With SevenNet-l3i5+D3(BJ) (machine-learned potential), we obtain for rock-salt ZnO (Fm-3m) (+1% uniaxial strain along [110]) a volume per atom of 10.0 Å³/atom. As measured, unstrained ZnO (P63mc) has a volume of 11.90 Å³/atom (293 K, diffraction).
With r²SCAN, we obtain for Zn2SSe (P3m1) a volume per atom of 21.1 Å³/atom.
With PBE, we obtain for Ti2CSn MAX phase (P63/mmc) a volume per atom of 15.0 Å³/atom.
With rev-vdW-DF2, we obtain for Mo₂W (#69) ((100) in-plane biaxial strain of -1%) a volume per atom of 15.6 Å³/atom.